| Formula | Space group | System | Functional | Remark | V/N [A^3/atom] | lab value |
|---|---|---|---|---|---|---|
| monoclinic Fe2LiP2O8 | Cm, no. 8 | - | PBE+U | - | 10.8 | - |
| tetragonal ordered In0.75Ga0.25Se | I422, no. 97 | biaxial ε∥ = +1.2%, (110) plane | DFT (PBE) | - | 28.6 | - |
| D023 ZrAl3 | I4/mmm | at 15 GPa | DFT (r2SCAN) | - | 15.4 | ZrAl3 (I4/mmm) at ambient pressure: volume 17.34 Å³/atom (diffraction) |
| monoclinic ZrCu | Cm, no. 8 | biaxial ε∥ = +2%, (010) plane | DFT (PBEsol) | - | 17.2 | - |
| tetragonal LuLaMgO4 | I4mm, no. 107 | at 6 GPa | MACE-MPA-0 (machine-learned potential) | - | 12.2 | - |
| Sc3Al2N5 | R-3m | - | DFT (PBEsol) | - | 10.0 | - |
| orthorhombic ordered Mg0.4Zn0.6O | Imm2, no. 44 | biaxial ε∥ = +0.5%, (001) plane | MACE-MPA-0 (machine-learned potential) | - | 12.4 | - |
| trigonal HgCdSbCl | P3m1, no. 156 | at 0.5 GPa | PBE+D4 | - | 33.5 | - |
| hexagonal Zn2Ta | P63/mmc, no. 194 | biaxial ε∥ = +1%, (0001) plane | PET-MAD-S 1.6 (machine-learned potential) | - | 14.7 | - |
| tetragonal Cu3NiRu | I4mm, no. 107 | biaxial ε∥ = -0.8%, (110) plane | PET-OMat-S (machine-learned potential) | - | 12.0 | - |
| rhombohedral PdCoSi4 | R-3m, no. 166 | - | MACE-MPA-0 (machine-learned potential) | - | 14.5 | - |
| orthorhombic ordered Sn0.5Ge0.25Si0.25O2 | Cmmm, no. 65 | - | DFT (PBE) | - | 10.7 | - |
| trigonal AlGa4InN6 | P3m1, no. 156 | - | GFN1-xTB (tight binding) | - | 13.5 | - |
| tetragonal TaFeBa2O6 | P4/mmm, no. 123 | biaxial ε∥ = +3%, (001) plane | DFT (PBE) | not the ground state | 14.2 | - |
| zinc-blende BSb | - | - | PET-OMat-S+D3(BJ) (machine-learned potential) | - | 17.8 | - |
| w-BN | P63mc, no. 186 | biaxial ε∥ = +1.2%, (0001) plane | DFT (PBE) | - | 6.1 | unstrained BN (F-43m): volume 5.91 Å³/atom (diffraction) |
| monoclinic GeC5Si2 | Cm, no. 8 | uniaxially strained by -1% along [100] | GFN1-xTB (tight binding) | - | 9.8 | - |
| cubic Be2Ge | Fm-3m, no. 225 | biaxial ε∥ = +0.75%, (110) plane | DFT (PBE) | - | 13.2 | - |
| Fe2ZrO4 | Fd-3m | - | DFT (PBE) | - | 12.0 | - |
| 2H-WSSe | - | - | DFT (LDA) | - | 18.3 | - |
| orthorhombic InB7N8 | Amm2, no. 38 | at 1 GPa | rev-vdW-DF2 | - | 9.7 | - |
| trigonal In3NPAs | P3m1, no. 156 | - | DFT (r2SCAN) | - | 23.0 | - |
| C15 Al2Y | - | - | DFT (PBE) | - | 20.3 | - |
| ScIn3O6 | R3 | - | MACE-MPA-0 (machine-learned potential) | - | 12.9 | - |